First-principles data

- TaSe2, freestanding sheet, lattice parameters set to TaS2 values: DFT-LDA D(E) averaged from about 0.2 eV below to about 0.2 eV above E_F 0.621 states/eV per atom
- bcc Au: r2SCAN+rVV10 average volume per atom 17.4 A^3/atom [expt.: Au (Fm-3m): volume = 16.96 Å³/atom (diffraction)]
- TiFe2SrO6 [No. 155]: SevenNet-l3i5 (machine-learned potential) (remark: without LO-TO splitting) top zone-centre optical mode 708 cm^-1
- InAuTeSe [No. 160]: PET-OMAD-S (machine-learned potential) minimum optical phonon frequency ω_min at the Γ point (imaginary modes negative) 46.18 cm^-1
- NiBN2 [No. 187], lattice parameters set to FeBN2 values: DFT (PBE) total magnetic moment per atom 0.00 μB/atom
- TaW3S5Se3 [No. 156]: optB88-vdW D(E) averaged from about 0.4 eV below to about 0.4 eV above E_F 0.221 states/eV per atom
- AlInPSb [No. 25]: hybrid DFT (HSE06) computed band gap E_g 0.80 eV
- rock-salt HfN [No. 225]: DFT (r2SCAN) D(E) averaged from about 0.4 eV below to about 0.4 eV above E_F 0.285 states/eV per atom, isotropic shear modulus μ (Hill approximation) 168.9 GPa, aggregate Young's modulus Y (VRH) 424.6 GPa, single-crystal elastic constant C11 507.3 GPa, single-crystal elastic constant C12 238.7 GPa, single-crystal elastic constant C13 125.0 GPa [expt.: shear modulus = 141 GPa (isotropic average), Young's modulus = 420 GPa (ceramic, 298 K, 5% porosity), C11 = 679 GPa (rock salt), C12 = 119 GPa (rock salt)]
- Zn2GeSiN4 [No. 4], +1.5% (001) biaxial strain: MACE-MPA-0 (machine-learned potential) energy difference ΔE with respect to the unstrained lattice 5.388 meV atom⁻¹, mean biaxial stress (tension positive) 5.090 GPa
- TiSi2O6 [No. 15]: DFT (r2SCAN) computed min. direct gap 3.892 eV
- TiSi2 [No. 225]: vdW-DF-cx (remark: doubtful: the cell is unstable against strain in DFT) single-crystal elastic constant C11 1.76 GPa, single-crystal elastic constant C12 133.0 GPa, single-crystal elastic constant C44 -37.67 GPa
- Co3Rh [No. 65], -0.8% (010) biaxial strain: DFT (PBEsol) total magnetic moment per atom 1.44 μB/atom
- ordered In0.5Ga0.5As [No. 166]: DFT-LDA D(E) averaged from about 0.2 eV below to about 0.2 eV above E_F 0.523 states/eV per atom
- TiMoN [I-4m2]: rSCAN (remark: doubtful: it includes the strain energy of another functional's geometry) formation enthalpy -0.94 eV/atom
- Pt3PdGe2Si2 [No. 6]: DFT (PBE) ρ_calc 11.53 g cm⁻³, mean NN distance 2.470 Å, cell parameter a 5.728 Å, unit-cell parameter b 3.658 Å, unit-cell edge length c 6.140 Å, conventional unit cell angle β 90.17 deg
- Fe4NbSc [No. 187]: DFT (PBE) total magnetic moment per atom 0.97 μB/atom [expt.: Sc0.5Nb0.5Fe2 (alloy, P63/mmc): saturation moment per atom = 0.1433 μB (4 K, magnetometry)]